As measured, Cs3Cu8Se6 (C2/m) has a = 19.076, b = 4.078, c = 10.449 Å (diffraction, on the paper's own axes).
Q: What does PBEsol give for Cs3Cu8Se6 (C2/m) (+1% biaxial strain in the (001) plane)?
A: The a-axis lattice constant is 18.98 Å, the unit-cell edge length b is 4.016 Å, the c-axis length is 10.34 Å, the ρ is 6.160 g/cc, the ⟨dNN⟩ is 2.585 Å and the shortest bond length from Cu to its first coordination sphere is 2.346 Å.

Q: What does r²SCAN give for MgIn2HfO6 (#164) (+0.75% uniaxial strain along [11-20])?
A: The a-axis lattice constant is 3.480 Å, the c-axis length is 12.04 Å, the ρ is 6.911 g/cc, the ⟨dNN⟩ is 2.087 Å, the shortest bond length from Mg to its first coordination sphere is 2.229 Å and the maximum first-shell bond length around magnesium is 2.253 Å.

Task: estimate the PBEsol result for Hf2RuNi (P4/mmm).
Answer: a-axis lattice constant 3.166 Å, c-axis length 6.371 Å, ρ 13.43 g/cc and ⟨dNN⟩ 2.740 Å

Task: estimate the r2SCAN+D3(BJ) result for W2Se3S (#8).
Answer: a-axis lattice constant 11.32 Å, unit-cell edge length b 6.532 Å, c-axis length 7.488 Å, ρ 8.811 g/cc, ⟨dNN⟩ 2.466 Å and β (conventional cell) 119.9 °

Q: What does PBE+D3(BJ) give for ZrSnSSe3 (#156) (+1% biaxial strain in the (0001) plane)?
A: The a-axis lattice constant is 3.797 Å, the c-axis length is 11.91 Å, the ρ is 5.349 g/cc, the ⟨dNN⟩ is 2.670 Å, the shortest bond length from Se to its first coordination sphere is 2.717 Å and the maximum first-shell bond length around selenium is 2.718 Å.

Measurements on NaSb (P21/c) find a = 6.8, b = 6.34, c = 12.48 Å (experimental cell quoted from Crystal Structures 1, on the paper's own axes). Measurements on unstrained NaSb (P21/c) find a density of 4.03 g/cm³ (X-ray).
Q: What does r²SCAN give for NaSb (#14) (-2.4% biaxial strain in the (100) plane)?
A: The a-axis lattice constant is 6.838 Å, the unit-cell edge length b is 6.184 Å, the c-axis length is 12.18 Å, the ρ is 4.167 g/cc, the ⟨dNN⟩ is 3.013 Å and the shortest bond length from Na to its first coordination sphere is 3.167 Å.

In experiments on SrCaSn (Pnma), a = 8.421, b = 5.168, c = 9.685 Å (single crystal, single-crystal X-ray diffraction, on the paper's own axes).
Task: estimate the PBE result for SrCaSn (#62).
Answer: a-axis lattice constant 8.459 Å, unit-cell edge length b 5.189 Å, c-axis length 9.666 Å, ρ 3.857 g/cc and ⟨dNN⟩ 3.302 Å

Task: estimate the r²SCAN result for SrCaHf2O6 (#121) (-1.2% biaxial strain in the (001) plane).
Answer: a-axis lattice constant 5.606 Å, c-axis length 8.300 Å, ρ 7.394 g/cc, ⟨dNN⟩ 2.155 Å, shortest bond length from Hf to its first coordination sphere 2.058 Å and maximum first-shell bond length around hafnium 2.075 Å

Task: estimate the r²SCAN result for Zn2GaIn3O8 (R-3m) (-2.4% biaxial strain in the (0001) plane).
Answer: a-axis lattice constant 6.101 Å, c-axis length 15.40 Å, ρ 6.750 g/cc, ⟨dNN⟩ 2.020 Å, shortest bond length from Zn to its first coordination sphere 1.966 Å and maximum first-shell bond length around zinc 2.002 Å

Task: estimate the PBE result for CoIn3Cu2 (#99) (at 1.5 GPa).
Answer: a-axis lattice constant 3.081 Å, c-axis length 11.31 Å, ρ 8.207 g/cc, ⟨dNN⟩ 2.692 Å and average of the 12 shortest interatomic distances from the In site 3.152 Å

Q: What does LDA give for Co2MoVP4 (P-6m2) (+1.5% uniaxial strain along [0001])?
A: The a-axis lattice constant is 3.218 Å, the c-axis length is 11.08 Å, the ρ is 6.497 g/cc, the ⟨dNN⟩ is 2.269 Å, the shortest bond length from Mo to its first coordination sphere is 2.449 Å and the maximum first-shell bond length around molybdenum is 2.781 Å.

Task: estimate the PBEsol result for SrFe2ZrO6 (#123).
Answer: a-axis lattice constant 3.703 Å, c-axis length 7.471 Å, ρ 6.266 g/cc, ⟨dNN⟩ 2.002 Å, shortest bond length from Zr to its first coordination sphere 2.427 Å and maximum first-shell bond length around zirconium 2.618 Å

Task: estimate the PBEsol result for ZrGe2SiO8 (#65) (-1.6% biaxial strain in the (001) plane).
Answer: a-axis lattice constant 6.118 Å, unit-cell edge length b 6.319 Å, c-axis length 5.975 Å, ρ 5.644 g/cc, ⟨dNN⟩ 1.852 Å and shortest bond length from Ge to its first coordination sphere 1.868 Å

Task: estimate the PBEsol result for Ru5Pt (#187).
Answer: a-axis lattice constant 2.701 Å, c-axis length 12.91 Å, ρ 14.26 g/cc and ⟨dNN⟩ 2.613 Å

Q: What does PBE give for Sn3Ge4C (#156)?
A: The a-axis lattice constant is 4.097 Å, the c-axis length is 13.67 Å, the ρ is 5.503 g/cc, the ⟨dNN⟩ is 2.415 Å, the shortest bond length from Ge to its first coordination sphere is 2.037 Å and the maximum first-shell bond length around germanium is 2.696 Å.

Q: What does PBEsol give for WCrO6 (I4/mmm) (at 7.5 GPa) (remark: doubtful)?
A: The a-axis lattice constant is 5.153 Å, the c-axis length is 14.76 Å, the ρ is 5.624 g/cc, the ⟨dNN⟩ is 1.769 Å and the average of the 6 shortest interatomic distances from the Cr site is 1.776 Å.